[PBEsol] Pb3ZrTi2O9 (Pmm2), -3% biaxial strain in the (010) plane: volume = 12.8 A^3/atom
[PBE] TiSnS4, sheet, +1.5% uniaxial strain along a shortest lattice vector: VBM depth below vacuum = 6.49 eV
[PBEsol] intermetallic Co3Cu (No. 164), +1.5% biaxial strain in the (11-20) plane, other dimensions held: electronic density of states near the Fermi level (within about 0.2 eV) = 0.786 states/eV per atom, near-E_F spin polarization = -58.60 %, maximum atom-resolved spin moment = 1.585 Bohr magnetons, strain energy = 7.235 meV/atom, average in-plane stress (tensile positive) = 7.017 GPa
[PBEsol] scandium nitride ScN (No. 194), started as P-3m1: formation energy = -1.85 eV per atom [measured: ScN (Fm-3m): formation enthalpy = -284.5 kJ/mol (single crystal, 298 K)]
[PBEsol] SnMg2SiP4 (No. 82): crystallographic density D_x = 2.915 g/cm3, ⟨d_NN⟩ = 2.356 Å, lattice parameter along the a axis = 5.799 Å, c-axis lattice parameter = 10.82 Å, mean first-shell distance at the P site = 2.250 Å
[PBE] hafnium tungsten oxide HfWO5 (No. 6): average distance from the Hf site to its 5 nearest neighbors = 2.069 Å
[PBEsol] TmNiP (F-43m): formation energy = -0.79 eV per atom
[rev-vdW-DF2] Sn2Si4C3Ge3 (No. 156), +2.4% biaxial strain in the (0001) plane (remark: doubtful): strain energy = 9.827 meV/atom, average in-plane stress (tensile positive) = 4.024 GPa
[PET-OMat-S (machine-learned potential)] indium gallium aluminum antimonide InGaAl4Sb6 (No. 156): lowest zone-centre optic mode frequency (negative when imaginary) = 26.66 cm-1
[PET-OMat-S (machine-learned potential)] intermetallic TaNbCo6 (No. 187), -1.5% uniaxial strain along [11-20]: strain energy = 2.400 meV/atom, uniaxial stress (tension positive) = -4.330 GPa
[PBE] ZrTaN2 (P4/mmm): electronic density of states near the Fermi level (within about 0.2 eV) = 0.413 states/eV per atom, average band velocity magnitude at E_F = 8.919 10⁵ m/s
[revTPSS] intermetallic TiAl12 (No. 204): volume = 16.8 A^3/atom
[PBE+D3(BJ)] niobium tin selenide NbSn3Se8 (No. 187), -2.4% uniaxial strain along [11-20]: volume = 23.1 A^3/atom
[PBE] Ge2BiSbTe5 (No. 1), P1 order with 67% unlike pairs: crystallographic density D_x = 6.261 g/cm3, ⟨d_NN⟩ = 2.864 Å, lattice parameter along the a axis = 7.532 Å, cell parameter along the b axis = 7.702 Å, c-axis lattice parameter = 11.44 Å
[PET-MAD-S 1.6 (machine-learned potential)] Bi3AlN4 (P-43m) (remark: without LO-TO splitting): top zone-centre optical mode = 586 cm-1
[PET-OMat-S (machine-learned potential)] hexagonal Lu2O3, +1.5% biaxial strain in the (0001) plane, other dimensions held: lowest zone-centre optic mode frequency (negative when imaginary) = 97.83 cm-1
[PBEsol] LuTeF (R-3m): crystallographic density D_x = 7.893 g/cm3, ⟨d_NN⟩ = 2.643 Å, lattice parameter along the a axis = 4.043 Å, c-axis lattice parameter = 28.68 Å, average distance from the Te site to its 4 nearest neighbors = 2.952 Å
[PBEsol] intermetallic Ti2Ag (No. 139), on the lattice of Zr2Ag: average band velocity magnitude at E_F = 3.227 10⁵ m/s
[PBEsol] intermetallic FePtPd2 (No. 225), at 8 GPa: lattice parameter along the a axis = 6.048 Å, crystallographic density D_x = 13.92 g/cm3, ⟨d_NN⟩ = 2.619 Å, shortest Fe–X distance (X in the first shell) = 2.619 Å, maximum distance from Fe to its first-shell neighbors = 2.619 Å, volume change = -3.486 %
[SCAN] Al2Zr4CN (No. 164): electronic density of states near the Fermi level (within about 0.2 eV) = 0.359 states/eV per atom
[PBEsol] B-Ta2O5, +1.5% biaxial strain in the (010) plane: volume = 12.2 A^3/atom [measured: unstrained Ta2O5 (Pmmm): volume = 12.73 Å³/atom (diffraction)]
[SevenNet-0 (machine-learned potential)] scandium gallium aluminum nitride ScGaAl2N4 (No. 156): lowest zone-centre optic mode frequency (negative when imaginary) = 60.87 cm-1
[r2SCAN] SnSi7C8 (P3m1): formation energy = -0.14 eV per atom
[r2SCAN+rVV10] Sb3AsSe3 (R3m), -2.4% uniaxial strain along [1-100] (remark: doubtful): hole effective mass (harmonic mean over directions) = 0.833 m0
[r2SCAN] copper indium gallium oxide Cu2InGaO4 (No. 12), +1% uniaxial strain along [001]: maximum distance from Ga to its first-shell neighbors = 2.033 Å, average Poisson strain = -0.249 %
[PBE+D3(BJ)] HfSTe (No. 187): crystallographic density D_x = 7.632 g/cm3, ⟨d_NN⟩ = 2.724 Å, lattice parameter along the a axis = 3.612 Å, c-axis lattice parameter = 13.02 Å, average distance from the Hf site to its 6 nearest neighbors = 2.724 Å
[PBEsol] ZrHf3Si4 (Pm): volume = 16.8 A^3/atom
[PBEsol] scandium copper aluminum oxide ScCu2AlO4 (No. 12), +2.25% shear strain between [010] and [100]: theoretical minimum direct band gap = 2.015 eV
[LDA] hafnium chloride HfCl4 (No. 13), +1% uniaxial strain along [001] (remark: doubtful: the differences between the cells may be largely numerical noise or rounding): hole effective mass (harmonic mean over directions) = 1.605 m0
[revPBE] vanadium nitride VN (No. 225), at 9 GPa: volume = 8.6 A^3/atom [measured: VN (Fm-3m) at ambient pressure: volume = 8.79 Å³/atom (diffraction)]
[Stillinger-Weber (force field)] hexagonal ZnS, +2.25% uniaxial strain along [0001], other dimensions held: lowest zone-centre optic mode frequency (negative when imaginary) = 87.06 cm-1
[PBE] scandium telluride Sc2Te3, freestanding sheet, +2% uniaxial strain along a shortest lattice vector, other dimensions held: ⟨d_NN⟩ = 2.890 Å, z_max − z_min of the atomic positions = 6.838 Å, shortest Te–X distance (X in the first shell) = 2.848 Å, maximum distance from Te to its first-shell neighbors = 3.089 Å